* LiZnN (lithium zinc nitride) (F4̄3m): hybrid DFT (HSE06) calculated smallest direct gap 1.90 eV [lab value: band gap = 1.91 eV (at an unstated temperature)]
* PtSeO3 (C2/m): HSE06+D3 calculated smallest direct gap 2.55 eV, mass density 7.33 g/cm³
* ZnHfO₃ (zinc hafnium oxide) (R3̄): HSE06+D3 calculated smallest direct gap 6.11 eV, mass density 8.54 g/cm³
* HfAs2O7 (P212121): hybrid DFT (HSE06) calculated smallest direct gap 6.02 eV
* Ba₃SrTe₂Se₂ (R3̄m): hybrid DFT (HSE06) calculated smallest direct gap 2.70 eV, calculated SOC-corrected band gap 2.05 eV
* PbTiGeO₆ (P2₁/c): hybrid DFT (HSE06) calculated smallest direct gap 3.11 eV
* InNb₃O₈ (indium niobium oxide) (P1̄): hybrid DFT (HSE06) calculated smallest direct gap 2.24 eV, calculated SOC-corrected band gap 1.74 eV
* In₆AlAs₇ (indium aluminum arsenide) (R3): hybrid DFT (HSE06) calculated smallest direct gap 0.77 eV, calculated SOC-corrected band gap 0.64 eV